Computed values

HfSi (hafnium silicide) [Cmmm] by PET-OMAD-S (machine-learned potential) -> V/N 17.2 Å^3/atom [measured: HfSi (Pnma): volume 16.97 Å³/atom (diffraction)]
Al2PBi [R3m] by PBEsol -> V/N 25.7 Å^3/atom
ZrMoC2 (zirconium molybdenum carbide) [P4/mmm], +1.5% [001] uniaxial strain by PBEsol -> V/N 11.4 Å^3/atom
Ru4CoNiAl6 [Cmmm], -1% biaxial strain in the (001) plane by PBEsol -> V/N 12.5 Å^3/atom